DFT results

According to DFT-r2SCAN, monoclinic Sr3O(O2)2 (C2/m, monoclinic) (remark: without LO-TO splitting) has a maximum zone-center phonon frequency (no LO-TO splitting) of 959 cm^-1.
According to DFT-r2SCAN, orthorhombic Ca7GeN6 (Pbcn, orthorhombic) (remark: without LO-TO splitting) has a maximum zone-center phonon frequency (no LO-TO splitting) of 715 cm^-1.
At the DFT-HSE06 level, Hg2Ge2O5 (C2) (remark: without LO-TO splitting) shows a maximum zone-center phonon frequency (no LO-TO splitting) of 919 cm^-1.
In experiments on BaF2 (Fm-3m), the highest zone-centre phonon is 240.9 cm⁻¹ (fluorite, single crystal, 300 K, Raman spectroscopy). At the r2SCAN+rVV10 level, fluorite-type BaF2 (remark: without LO-TO splitting) shows a maximum zone-center phonon frequency (no LO-TO splitting) of 249 cm^-1.
At the r2SCAN+rVV10 level, hexagonal AcBiBr6 (actinium bismuth bromide) (P-6, hexagonal) (remark: without LO-TO splitting) shows a maximum zone-center phonon frequency (no LO-TO splitting) of 158 cm^-1.
At the r2SCAN+rVV10 level, monoclinic Zn2(TeO3)Cl2 (P21/m, monoclinic) (remark: without LO-TO splitting) shows a maximum zone-center phonon frequency (no LO-TO splitting) of 754 cm^-1.
According to DFT-r2SCAN, monoclinic NiRuP4 (nickel ruthenium phosphide) (P21, monoclinic) (remark: without LO-TO splitting) has a maximum zone-center phonon frequency (no LO-TO splitting) of 494 cm^-1.
According to DFT-r2SCAN, monoclinic Sr2BiSbO6 (P21/c, monoclinic) (remark: without LO-TO splitting) has a maximum zone-center phonon frequency (no LO-TO splitting) of 668 cm^-1.
According to r2SCAN+rVV10, tetragonal PbBrF (P4/nmm, tetragonal) (remark: without LO-TO splitting) has a maximum zone-center phonon frequency (no LO-TO splitting) of 275 cm^-1.
At the DFT-r2SCAN level, tetragonal Hf3GeO8 (I-42m, tetragonal) (remark: without LO-TO splitting) shows a maximum zone-center phonon frequency (no LO-TO splitting) of 771 cm^-1.
According to DFT-r2SCAN, cubic BaThF6 (barium thorium fluoride) (Pm-3, cubic) (remark: without LO-TO splitting) has a maximum zone-center phonon frequency (no LO-TO splitting) of 541 cm^-1.
At the r2SCAN+rVV10 level, monoclinic HgAlS2 (mercury aluminum sulfide) (P21/c, monoclinic) (remark: without LO-TO splitting) shows a maximum zone-center phonon frequency (no LO-TO splitting) of 511 cm^-1.